Calculated properties

A (110) film of RuCuZn2 (about 8 Å thick, with Pd for the outermost Cu) was studied in r2SCAN, where its density of states N(E) averaged over approximately EF ± 0.2 eV equals 0.816 states/eV per atom.
Cd5S3Se2 in Imm2 was studied in PET-OMAD-S+D3(BJ) (machine-learned potential), where its mean atomic volume equals 25.3 Å³ per atom.
Co4Ru2NiPdCu6 in Amm2 was studied in MACE-MPA-0 (machine-learned potential), where its polycrystalline shear modulus in the Voigt-Reuss-Hill approximation equals 73.61 GPa, its Hill-averaged Young's modulus equals 191.1 GPa, its largest normal-mode wavenumber at the simulation cell's Brillouin-zone center equals 225.9 cm-1, its enthalpy of mixing ΔH_mix from the I4mm end members Co2RuNiCu3 and Co2RuPdCu3 equals 1.144 meV per atom, its polycrystalline Poisson's ratio ν (Hill average) equals 0.298 and its vL (polycrystal) equals 5.176 km s⁻¹.
Within v2-sregTM, a neutral hydrogen interstitial in Hf6O in R-3 (28 atoms/cell) is found to have a density of states N(E) averaged over approximately EF ± 0.4 eV of 0.592 states/eV per atom.
Within r2SCAN, copper-site manganese (next to 8 Cu and 4 Ni) in NiCu3 in P4/mmm (1/24 substitution) is found to have a density of states N(E) averaged over approximately EF ± 0.4 eV of 0.634 states/eV per atom, a spin polarisation in the vicinity of the Fermi level of -22.01 %, a total spin moment per cell of 5.636 Bohr magnetons and a highest spin magnetic moment among all atomic sites of 3.763 Bohr magnetons.
the Ga4N2PAs(0 1 0) surface in Cm (3.5 Å thick film) was studied in r2SCAN+D4, where its VBM depth below vacuum equals 5.62 eV.
the LaCu2P2(1 0 1) surface in I4/mmm (11.0 Å thick film) was studied in SevenNet-l3i5 (machine-learned potential), where its surface energy γ equals 0.88 J/m².
the LiInSi2O6 pyroxene(0 0 1) surface (7.6 Å thick film) was studied in r2SCAN+D3(BJ), where its EA equals 3.99 eV.
Within BEEF-vdW, a neutral ytterbium vacancy in YbNi2Si2 in I4/mmm (pure-element reservoirs, 25-atom supercell) (remark: doubtful: it includes the strain energy of another functional's geometry) is found to have a formation energy E_f of 3.64 eV.
CrCo5 in C2/m was studied in PBEsol (remark: doubtful), where its lattice parameter along the a axis equals 7.736 Å, its unit cell dimension b equals 3.447 Å, its lattice parameter c equals 4.890 Å, its D_calc equals 9.308 g/cm^3, its mean nearest-neighbour (NN) spacing equals 2.435 Å and its lattice parameter β (conventional cell) equals 108.4 °.
Within r2SCAN, tungsten-site molybdenum in WZn6 in Fm-3m (1/4 substitution) is found to have a density of states N(E) averaged over approximately EF ± 0.4 eV of 0.509 states/eV per atom.
A neutral mercury vacancy (site 4 of 7) in Hg7Se3Te4 in Cm (pure-element reservoirs, 42-atom supercell) was studied in PBEsol, where its formation energy E_f equals 1.37 eV.
In substituting for Ga (9-fold site) in CaNiGa6 in P4/mmm (1 in 24) was studied in r2SCAN, where its ΔE_sub equals 0.38 eV.
Within MGGAC, Nb4N5 in I4/m is found to have a density of states N(E) averaged over approximately EF ± 0.4 eV of 0.227 states/eV per atom.
CoGeO3 in C2/c was studied in r2SCAN (remark: doubtful: the cell isn't fully relaxed), where its calculated max. energy gap near EF equals 0.889 eV and its calculated HOMO-LUMO gap equals 0.889 eV.
Within PBEsol, zinc-site indium in PdAu2Cu2Zn2 in C2/m (1/8 substitution) is found to have a density of states N(E) averaged over approximately EF ± 0.4 eV of 0.303 states/eV per atom.
Iron-site copper in Nb2Fe3Co in P63/mmc (1/18 substitution) was studied in SevenNet-0 (machine-learned potential), where its ΔE_sub equals 0.86 eV.
The (10-10) surface of SrSiV2O8 in P-3 (9.2 Å film) was studied in BEEF-vdW, where its EA equals 5.95 eV.
Ta8Rh2GaSn in P422 was studied in HSE06, where its mean atomic volume equals 17.5 Å³ per atom.
Within HSE06, a neutral hydrogen interstitial in bismuth trifluoride (BiF3) in Pnma (32 atoms/cell) is found to have a maximum host-atom displacement Δr_max of 1.012 Å.
Within PET-OMat-S (machine-learned potential), a neutral C interstitial in Ti2FeCoSb2 in I-42d (24-atom cell, from the pure elements) is found to have a formation energy E_f of 2.15 eV.
Within r2SCAN+rVV10, Lu substituting for Sb in tetradymite-type Sb2SeTe2 in R-3m (1 in 14) (remark: doubtful) is found to have a calculated max. energy gap near EF of 0.471 eV and a calculated HOMO-LUMO gap of 0.471 eV. Experimentally, undoped Sb2SeTe2 (R-3m) has a band gap of 0.34 eV (296 K, optical transmission).
Within HSE06, the TiRh4Al5(1 1 0) surface in P4/mmm (8.3 Å thick film) is found to have a calculated bandgap energy of 0.00 eV.
Within vdW-DF-C09, the AgCuF6(10-10) surface in R-3 (4.5 Å thick film) is found to have an EA of 8.20 eV.